DFT results

## Sr₂AlS₈O₂₈ (P2₁/c, monoclinic)
HSE results
calculated least direct gap: 0.17 eV

## LuCuOS (P4/nmm, tetragonal)
r²SCAN results
calculated least direct gap: 1.75 eV

## Ba2ZnO2F2 (I4/mmm)
HSE results
calculated least direct gap: 4.12 eV
calculated band gap with spin-orbit coupling: 2.98 eV

## LiGaV4O8 (I-4)
HSE results
calculated least direct gap: 2.87 eV

## K₂Na₂Sn₃S₈ (C2/c, monoclinic)
r2SCAN+rVV10 results
calculated least direct gap: 2.17 eV
calculated band gap with spin-orbit coupling: 2.14 eV
measured: K2Na2Sn3S8 (monoclinic): band gap = 2.38 eV

## KVCl3 (P63/mmc)
HSE results
calculated least direct gap: 4.37 eV

## Y₃ReO₇ (C222₁, orthorhombic)
HSE results
calculated least direct gap: 1.87 eV

## beta-LiAsSe₂
GW (G₀W₀@r2SCAN) results
calculated least direct gap: 1.55 eV
quasiparticle weight at valence top: 0.75
quasiparticle weight at conduction bottom: 0.76
calculated band gap with spin-orbit coupling: 1.44 eV
calculated least direct gap with spin-orbit coupling: 1.51 eV
measured: band gap = 1.11 eV (powder), band gap = 1.06 eV (powder)

## CsCaTiF₆ (C2/m, monoclinic)
HSE results
calculated least direct gap: 3.37 eV

## Li₂BaCoO₄ (I4̄2m, tetragonal)
r2SCAN+U results
calculated least direct gap: 1.92 eV

## Rb₂Np₃IrO₁₂ (R3̄m, rhombohedral)
HSE results
calculated least direct gap: 1.12 eV

## Rb₂BeHfSe₄ (Fddd, orthorhombic)
HSE results
calculated least direct gap: 3.31 eV
calculated band gap with spin-orbit coupling: 3.29 eV
calculated least direct gap with spin-orbit coupling: 3.29 eV

## CmS₂Br₂ (C2/m, monoclinic)
r2SCAN+rVV10 results
calculated least direct gap: 1.55 eV

## Ba₂RhPaO₆ (Fm3̄m, cubic)
HSE results
calculated least direct gap: 3.86 eV
calculated band gap with spin-orbit coupling: 3.75 eV
calculated least direct gap with spin-orbit coupling: 3.84 eV

## CeAgO(AsO₄) (C2/c, monoclinic)
HSE results
calculated least direct gap: 3.35 eV
calculated band gap with spin-orbit coupling: 3.12 eV
calculated least direct gap with spin-orbit coupling: 3.19 eV

## LiPb₂BiTe₄ (P2/m, monoclinic)
HSE results
calculated least direct gap: 0.67 eV
calculated band gap with spin-orbit coupling: 0.00 eV

## CsCdAsSe₃ (P2₁/c, monoclinic)
HSE results
calculated least direct gap: 2.83 eV
calculated band gap with spin-orbit coupling: 2.76 eV

## Cu2GaAlS4 (I-4)
HSE results
calculated least direct gap: 2.61 eV
calculated band gap with spin-orbit coupling: 2.60 eV

## CdNiF₆ (R3̄, rhombohedral)
HSE results
calculated least direct gap: 3.97 eV
calculated band gap with spin-orbit coupling: 3.97 eV

## Ba4SnI4 (C2/m)
HSE results
calculated least direct gap: 0.65 eV
calculated band gap with spin-orbit coupling: 0.56 eV
calculated least direct gap with spin-orbit coupling: 0.64 eV

## Y₂ScInS₆ (R3, rhombohedral)
r²SCAN results
calculated least direct gap: 2.31 eV

## LiAc₃Cr₂O₉ (C2, monoclinic)
HSE results
calculated least direct gap: 2.62 eV
calculated band gap with spin-orbit coupling: 2.57 eV

## LiTlNbCl6 (P-31c)
r2SCAN+rVV10 results
calculated least direct gap: 0.34 eV
calculated band gap with spin-orbit coupling: 0.32 eV

## C₁₄H₁₄Cl₂N₂O₄Zn (C2/c, monoclinic)
HSE results
calculated least direct gap: 4.63 eV
calculated band gap with spin-orbit coupling: 4.07 eV